First-principles data

We ran r2SCAN on ScAsS in Pnma (temperature: 300) and found that its phonon thermal conductivity κph in the direction where it is highest, from the Boltzmann equation with r2SCAN at 300 K is 7.71 W/(m K), its directionally averaged lattice thermal conductivity κl at 300 K for a monoisotopic composition (Peierls–Boltzmann equation, r2SCAN) is 4.61 W/(m K), its Γ_4ph/Γ_total of heat-carrying phonons at 300 K (r2SCAN, BTE) is 5.7 %, its r2SCAN BTE mean free path Λ50 at 50% thermal conductivity accumulation at 300 K is 11.0 nm, its κ_lat along the a axis at 300 K from the phonon Boltzmann equation in r2SCAN is 4.09 W/(m K) and its b-axis lattice thermal conductivity at 300 K from the Boltzmann transport equation with r2SCAN is 7.71 W/(m K).
When monoclinic Sr₂Pd in C2/m is calculated with r2SCAN+rVV10, the compression modulus is 23 GPa.
We ran perturbation theory (r2SCAN) on tetragonal ZnIn₂GeN₄ in I-42m and found that its electronic dielectric constant supplied to AMSET is 6.9.
When orthorhombic SrAl₂SiO₃N₂ in P2₁2₁2₁ is calculated with AMSET without the carriers' screening of phonons (r2SCAN's bands fitted to HSE06's, with spin-orbit coupling), the POP share of the total electron scattering rate at 600 K (pure crystal) is 99 %, the AMSET n-type PF_best/PF_worst at 600 K and the optimal doping for the best axis is 1.2, the AMSET power factor at 600 K and optimal electron doping along the most favourable axis is 1.6 μW/(cm K²), the electrical conductivity at an electron concentration of 10¹⁹ cm⁻³ and 600 K (AMSET) is 15 S/cm and the AMSET-calculated mobility at 600 K for an electron concentration of 10¹⁹ cm⁻³ is 10 cm² V⁻¹ s⁻¹.
We ran r2SCAN+rVV10 on monoclinic V₂O₅ in C2/m and found that its volume is 12 Å3/atom. Measurements on it find a volume of 12.42 Å³/atom (diffraction).
When hexagonal LiBeSb (temperature: 300, grain: 20, mass of: Be, mass: 65.4) is calculated with Boltzmann equation in r2SCAN+rVV10, with Be's mass set to 65.4, the r2SCAN Boltzmann-transport lattice thermal conductivity κ_lat at 300 K, averaged over x, y and z, with the mass of one element artificially changed is 5.69 W/(m K), the maximum directional κL at 300 K from the r2SCAN phonon Boltzmann transport equation with one element's mass modified is 6.31 W/(m K), the lattice thermal conductivity along the least conductive direction at 300 K (BTE, r2SCAN, one element's atomic mass modified) is 5.37 W/(m K), the ratio of maximum to minimum directional lattice thermal conductivity at 300 K from the Boltzmann transport equation with r2SCAN and an altered atomic mass for one element is 1.18, the isotopically pure average lattice thermal conductivity at 300 K (r2SCAN, BTE, one element's mass changed) is 5.73 W/(m K) and the average phonon linewidth-to-frequency ratio at 300 K from the r2SCAN Boltzmann transport equation with the mass of one element modified is 2.05 %.
We ran r2SCAN+rVV10 on orthorhombic ordered In₀.₂Ga₀.₈As in Imm2 and found that its phonon thermal conductivity κph in the direction where it is highest, from the Boltzmann equation with r2SCAN at 300 K is 24.53 W/(m K).
We ran r2SCAN on LaIrO3 in Pnma and found that its compression modulus is 202 GPa.
When rhombohedral SrAl₂Sb₂O₇ in R32 is calculated with r2SCAN+rVV10, the calculated density is 4.33 g cm⁻³, the energy above the convex hull of competing phases is 46 meV atom⁻¹ and the cohesive energy is 5.48 eV per atom.
When orthorhombic BaCaTi₂O₆ in Amm2 is calculated with HSE06, the ΔEf is -3.2 eV per atom.
We ran r2SCAN on rock-salt BaTe in Fm-3m and found that its κ_lat along the a axis at 300 K from the phonon Boltzmann equation in r2SCAN is 8.30 W/(m K), its b-axis lattice thermal conductivity at 300 K from the Boltzmann transport equation with r2SCAN is 8.30 W/(m K), its lattice thermal conductivity along [001] at 300 K obtained by solving the BTE with r2SCAN force constants is 8.30 W/(m K), its r2SCAN BTE mean free path Λ50 at 50% thermal conductivity accumulation at 300 K is 37.6 nm, its directionally averaged lattice thermal conductivity κl at 300 K for a monoisotopic composition (Peierls–Boltzmann equation, r2SCAN) is 8.53 W/(m K) and its Γ_4ph/Γ_total of heat-carrying phonons at 300 K (r2SCAN, BTE) is 22.0 %.
We ran r2SCAN+rVV10 on orthorhombic Y₅Ge₂Bi₂ in Cmce and found that its charge-current spin polarization Pj (majority spin positive) is 0.00 %, its RMS Fermi velocity vF,rms is 2.22 10⁵ m/s, its smallest unscreened plasma frequency for any polarisation direction is 1.27 eV, its resistivity–mean free path product is 37.7 10⁻¹⁶ Ω m², its resistivity–mean free path product along the most favorable axis is 30.6 10⁻¹⁶ Ω m² and its ρ × λ (worst-case axis) is 59.8 10⁻¹⁶ Ω m².
When Hf3ZnN in Cmcm (element: Hf) is calculated with r2SCAN, the average Hf 4f7/2 screening shift is 0.12 eV.
We ran r2SCAN on orthorhombic BaPd₅Sn₃ in Cmcm and found that its plasma energy ħω_p (r2SCAN) is 3.22 eV, its ρ(300 K) for 8 nm × 8 nm wire from r2SCAN is 48.3 μΩ·cm, its Ziman resistivity ρe-ph at T = 77 K (r²SCAN) is 9.96 μΩ·cm, its Drude momentum relaxation time at T = 300 K calculated with r²SCAN is 10.2 fs, its temperature coefficient of resistivity (TCR) due to electron-phonon scattering at 300 K, calculated with r2SCAN is 0.343 % per K and its maximum-to-minimum directional resistivity ratio from the r²SCAN functional is 1.71.
We ran PBEsol on GaSiO3 in P-31m (temperature: 300) and found that its largest principal value of the PBEsol BTE lattice thermal conductivity tensor at 300 K is 45.15 W/(m K), its PBEsol-BTE mean phonon thermal conductivity at 300 K neglecting phonon-isotope scattering is 39.54 W/(m K), its four-phonon scattering fraction for heat-carrying phonons at 300 K (BTE, PBEsol) is 3.0 %, its PBEsol BTE phonon MFP at 50% thermal conductivity accumulation at 300 K is 272.9 nm, its κ_lat (a axis, 300 K, PBEsol BTE) is 45.15 W/(m K) and its κph,b (300 K, PBEsol BTE) is 45.15 W/(m K).
We ran G0W0@r2SCAN (with r2SCAN's spin-orbit coupling added) on monoclinic Ga₂Te₃ in Cc and found that its calculated direct bandgap Eg,dir (G0W0 with SOC) is 1.57 eV and its calculated ΔEg (direct minus fundamental, SOC-corrected G0W0) is 0.14 eV.